DFT results

Calculations on Pd$_{3}$BaAs (No. 74) with r²SCAN yield a formation energy of -0.72 eV per atom. With r²SCAN, we obtain for IrNiScSi$_{3}$ (No. 139) a formation energy of -0.78 eV per atom. With vdW-DF3-opt2, we obtain for PbSe (Cmcm) a formation energy of -0.51 eV per atom. Experiment gives PbSe (Fm-3m) a formation enthalpy of -98.5 kJ/mol (298.15 K, mean of electrochemical cell and calorimetry values). With r²SCAN, we obtain for HfZrCu2Ga2 (P-6m2) a formation energy of -0.49 eV per atom. With r2SCAN+rVV10, we obtain for beta-NaFeO2-type InLiS$_{2}$ a formation energy of -1.13 eV per atom. Calculations on Sc$_{5}$Te$_{4}$ (No. 87) with r2SCAN+rVV10 yield a formation energy of -1.15 eV per atom. Calculations on InTe (No. 194) with r2SCAN+rVV10 yield a formation energy of -0.44 eV per atom. Experimentally, InTe (I4/mcm) has a formation enthalpy of -71.2 kJ/mol (298.15 K, direct synthesis in a calorimetric bomb). With r2SCAN+rVV10, we obtain for Pd$_{5}$Ni$_{4}$ (No. 71) a formation energy of 0.02 eV per atom. Calculations on ZnNd$_{4}$S$_{3}$ (No. 139) with r²SCAN yield a formation energy of -1.83 eV per atom. Calculations on CuSc$_{2}$Si$_{2}$ (No. 127) with r²SCAN yield a formation energy of -0.69 eV per atom. Calculations on GaRuCo$_{2}$ (No. 225) with r²SCAN yield a formation energy of -0.08 eV per atom. Calculations on CoTa6C3S6 (C2/m) with r²SCAN yield a formation energy of -0.99 eV per atom.